Calculated properties

Formula	Space group	Case	Theory	Calculated energy gap [eV]	lab value
BiFr3	-	slab model of the (110) surface, ~10 Å thick, outermost Fr replaced by Li	PBEsol	0.00	-
In3Al2P5	C2/m	(010) surface, 7.5 Å film	r2SCAN+SOC	0.00	In3Al2P5 (alloy, P63mc): band gap 2.23 eV (nanostructure, 300 K, photoluminescence)
AlCuInSc	Pmmm, #47	-	HSE06	0.00	-
Cr2GaN	R3m, #160	(11-20) surface plane, d_slab = 5.7 Å	PBEsol	0.00	-